Computed values

[r2SCAN+rVV10] Hg2PaBr5 [I4/mmm, no. 139]: magnetic moment = 0.00 μB/atom
[r2SCAN+U] LuFe2O4 [P1, no. 1]: magnetic moment = 0.05 μB/atom [experiment: LuFe2O4 (R-3m): net moment = 0.414 μB/atom (a saturated moment, from the magnetisation)]
[r2SCAN+rVV10] Na3YbAt6 [C2, no. 5]: magnetic moment = 0.00 μB/atom
[DFT (r2SCAN)] NbFeB4 [Pbam]: magnetic moment = 0.00 μB/atom
[r2SCAN+rVV10] Zn2PaBr8 [C2/m, no. 12]: magnetic moment = 0.09 μB/atom
[r2SCAN+rVV10] KReCl6 [F-43m]: magnetic moment = 0.25 μB/atom
[r2SCAN+U] Li4Ni2OF7 [Cm, no. 8]: magnetic moment = 0.00 μB/atom
[r2SCAN+U] TlNb3VCl11 [Pnma]: magnetic moment = 0.00 μB/atom